First-principles data

ordered ZnSe0.5Te0.5 (P3m1) by PET-MAD-S 1.6 (machine-learned potential) => V/N 25.6 Å^3/atom
aluminum arsenide (AlAs) (Cmc2_1) by MACE-MPA-0 (machine-learned potential) => V/N 23.5 Å^3/atom [experiment: AlAs (F-43m): volume = 22.67 Å³/atom (diffraction)]
TiWN2 (Imm2) by MACE-MPA-0 (machine-learned potential) => V/N 9.7 Å^3/atom
ordered PbTe0.5S0.5 (P4/mmm) by PW91 => V/N 31.4 Å^3/atom
ordered Sc0.125In0.125Ga0.25Al0.5N (I4mm) by PBE => V/N 9.9 Å^3/atom
HfVO4 (I-4m2) by MACE-MPA-0 (machine-learned potential) => V/N 12.8 Å^3/atom
ordered Cd0.25Hg0.75Se (P-43m) by PET-OMAD-S+D3(BJ) (machine-learned potential) => V/N 27.7 Å^3/atom
Li2PdAl (F-43m) by PET-OMat-S (machine-learned potential) => V/N 14.2 Å^3/atom [experiment: volume = 13.72 Å³/atom (diffraction)]
ilmenite CdTiO3 (R-3) by BLYP => V/N 12.6 Å^3/atom [experiment: volume = 11.85 Å³/atom (diffraction)]
ordered Hf0.5Zr0.5N (P4/mmm) by PBEsol => V/N 11.6 Å^3/atom
ordered Al1.5Ga0.5O3 (R3) by MACE-MPA-0+D3(BJ) (machine-learned potential) => V/N 8.9 Å^3/atom
Ca2SbBr (P-6m2) by AM05 => V/N 37.3 Å^3/atom